First-principles data

DFT-LDA gives NaLiAl$_{2}$Se$_{4}$ in I$\bar{4}$, tetragonal a formation energy from the elements of -1.03 eV per atom.
DFT-LDA gives Mg2Nb2O7 in C2/m a hole eff. mass (directional harmonic avg.) of 1.468 m0.
PET-OMAD-S (machine-learned potential) predicts that Mg$_{2}$Y$_{3}$In in P$\bar{3}$m1, trigonal has a lowest zone-center optical phonon frequency (negative if imaginary) of 69.68 cm⁻¹.
r²SCAN+D3(BJ) gives nitrogen in P6$_{3}$/mmc, hexagonal (pressurized to 1 GPa) (remark: without LO-TO splitting) a highest phonon wavenumber at q = 0 (without LO–TO splitting) of 2420 cm⁻¹. In the lab, N2 (Pa-3) at ambient pressure shows a highest zone-centre phonon of 2328 cm⁻¹ (Raman).
PET-OMat-S (machine-learned potential) gives BNbO$_{4}$ in I$\bar{4}$, tetragonal a volume of 18.8 Å3/atom. Experimentally, BNbO4 (I41/amd) has a volume of 8.81 Å³/atom (diffraction).
HSE06 hybrid DFT predicts that SrYZn$_{4}$ in Immm, orthorhombic has a calculated bandgap energy of 0.00 eV.
SCAN gives ScZnGaSi in Pmmm (on the lattice of ScZnGaAl) a N(E) within ~0.2 eV of E$_{F}$ of 0.421 states/eV per atom.
PET-OMat-S (machine-learned potential) gives TaWZr$_{2}$C$_{4}$ in Pmm2, orthorhombic a VRH shear modulus G of 76.31 GPa, a modulus of elasticity (Hill average) of 206.4 GPa, a ν (Hill average) of 0.352, a polycrystalline longitudinal sound velocity of 5.745 km/s, a transverse elastic wave velocity in the polycrystal of 2.743 km/s and an elastic Debye temperature θ$_{D}$ of 399.2 K.
r2SCAN meta-GGA gives La$_{4}$Y$_{4}$BiSb$_{3}$ in I4mm, tetragonal a volume of 31.8 Å3/atom.
r2SCAN meta-GGA predicts that Sc$_{4}$Nb$_{3}$VSi$_{4}$ in I$\bar{4}$2m, tetragonal has a N(E) within ~0.4 eV of E$_{F}$ of 0.752 states/eV per atom and a highest Γ-point phonon frequency of the simulation cell of 339.2 cm⁻¹.
r2SCAN meta-GGA predicts that CdZn4Te5 in P3m1 (+1% biaxial strain in the (0001) plane) (remark: without LO-TO splitting) has a highest phonon wavenumber at q = 0 (without LO–TO splitting) of 198 cm⁻¹.
r²SCAN+D3(BJ) gives Mg3Zn2Te5 in I-4m2 (+2.25% uniaxial strain along [001]) an ε$_{∞}$ (isotropic average) of 5.977, a static refractive index n(0) averaged over directions of 2.445 and a linear birefringence (e-ray index minus o-ray index) of -0.019.